DFT results

[HSE06] triclinic K₃LuBrCl₅ (P1, #1), on the lattice of Rb3LuBrCl5: calculated lowest direct band-gap energy E_dir = 5.914 eV
[optB88-vdW] orthorhombic AgAlO₂ (Pna2₁, #33): calculated lowest direct band-gap energy E_dir = 1.107 eV
[HSE06] tetragonal InAl₂P₃ (I4̄m2, #119), +3% uniaxial strain along [001]: calculated lowest direct band-gap energy E_dir = 2.592 eV
[HSE06] hexagonal TiSiC₂ (P6₃mc, #186), -3% biaxial strain in the (10-10) plane: calculated lowest direct band-gap energy E_dir = 1.654 eV
[M08-HX] rhombohedral ordered Cd₀.₂Zn₀.₈Se₀.₈Te₀.₂ (R3m, #160), +1.6% biaxial strain in the (11-20) plane: calculated lowest direct band-gap energy E_dir = 2.986 eV
[vdW-DF2] Cd2Sn3O8 (C2/m), at 4.5 GPa: calculated lowest direct band-gap energy E_dir = 0.771 eV
[rev-vdW-DF2] β-GaS (P63/mmc), -2.25% uniaxial strain along [0001], other dimensions held: calculated lowest direct band-gap energy E_dir = 1.226 eV [measured: unstrained GaS (P63/mmc): smallest direct gap 2.79 eV (powder, diffuse reflectance)]
[HSE06] wurtzite AlN, +0.75% shear strain between [0001] and [1-100]: calculated lowest direct band-gap energy E_dir = 5.643 eV, elastic strain energy = 0.218 meV atom⁻¹, shearing stress = 0.924 GPa [measured: unstrained AlN (wurtzite, P63mc): band gap 6.02 eV (298 K)]
[rVV10] rhombohedral Cu₂TeBr₆ (R3̄, #148), +1.2% uniaxial strain along [1-100]: calculated lowest direct band-gap energy E_dir = 1.026 eV
[PBEsol] cubic Cs₂KRhF₆ (Fm3̄m, #225): calculated lowest direct band-gap energy E_dir = 2.103 eV
[HSE06] rhombohedral Cs₃K₂AuSb₂ (R3̄m, #166), +1.2% biaxial strain in the (0001) plane: calculated lowest direct band-gap energy E_dir = 1.920 eV
[DD-RSH-CAM+SOC] K2HfBr6 (C2/m), on the lattice of Tl2HfBr6: calculated lowest direct band-gap energy E_dir = 5.900 eV
[B3PW91] cubic SrCaAgAs (F4̄3m, #216): calculated lowest direct band-gap energy E_dir = 0.665 eV
[PBEsol] monoclinic BaBeGeO₄ (Cm, #8): calculated lowest direct band-gap energy E_dir = 4.108 eV
[HSE06] monoclinic LuFCl₂ (C2/c, #15): calculated lowest direct band-gap energy E_dir = 6.403 eV
[r²SCAN] NaAg3TiS4 (P-43m): calculated lowest direct band-gap energy E_dir = 2.068 eV
[DD-RSH-CAM] tetragonal SnSe₂ (I4̄2d, #122), -4.5% uniaxial strain along [110], other dimensions held: calculated lowest direct band-gap energy E_dir = 2.611 eV [measured: unstrained SnSe2 (P-3m1): smallest direct gap 1.62 eV (optical measurement)]
[HLE16] tetragonal CdAl₂Te₄ (P4̄2m, #111), on the lattice of ZnAl2Te4: calculated lowest direct band-gap energy E_dir = 2.089 eV
[GW (G0W0@HSE06)] monoclinic BaCaBiTaO₆ (Cm, #8), on the lattice of BaSrBiTaO6: calculated lowest direct band-gap energy E_dir = 4.390 eV
[DD-RSH-CAM+SOC] monoclinic KRbMgZn₂Se₄ (Cm, #8): calculated lowest direct band-gap energy E_dir = 3.576 eV
[PBEsol] monoclinic MgCd₂AsClI₂ (Pm, #6): calculated lowest direct band-gap energy E_dir = 0.997 eV
[TASK] tetragonal CaSe₂ (I4/mcm, #140): calculated lowest direct band-gap energy E_dir = 2.399 eV
[SCAN] tetragonal Cs₂NaNbSe₄ (I4̄2m, #121): calculated lowest direct band-gap energy E_dir = 2.098 eV
[GW (G0W0@r2SCAN)] In3Ga2AlP6 (C222): calculated lowest direct band-gap energy E_dir = 2.065 eV
[DD-PBE0] orthorhombic ordered Ba₀.₅Ca₀.₅HfO₃ (Imm2, #44), on the lattice of SrCaHf2O6: calculated lowest direct band-gap energy E_dir = 6.359 eV
[HSE06] In3Ga3Sb2P4 (Cm), +1.6% biaxial strain in the (001) plane, other dimensions held: calculated lowest direct band-gap energy E_dir = 0.624 eV
[r2SCAN0] tetragonal ordered Si₀.₁Ge₀.₉ (I4̄m2, #119), +1.6% uniaxial strain along [110]: calculated lowest direct band-gap energy E_dir = 1.560 eV, elastic strain energy = 2.141 meV atom⁻¹, stress along the uniaxial loading direction (positive for tension) = 1.943 GPa
[HSE06] Ruddlesden-Popper Sr₂TiO₄, +1.5% biaxial strain in the (110) plane, other dimensions held: calculated lowest direct band-gap energy E_dir = 3.693 eV, elastic strain energy = 5.489 meV atom⁻¹, ⟨σ∥⟩ (tension positive) = 4.586 GPa
[PBEsol] tetragonal ordered YSc₀.₅In₀.₅N₂ (P4mm, #99), -1% biaxial strain in the (001) plane: calculated lowest direct band-gap energy E_dir = 0.320 eV
[DD-r2SCANH] rhombohedral Na₂LiRhCl₆ (R3, #146): calculated lowest direct band-gap energy E_dir = 5.646 eV
[HSE06] monoclinic CsI₂ (C2/m, #12): calculated lowest direct band-gap energy E_dir = 2.245 eV
[r2SCAN+D3(BJ)] monoclinic GaCl₂Br (C2/m, #12), at 1.5 GPa: calculated lowest direct band-gap energy E_dir = 4.234 eV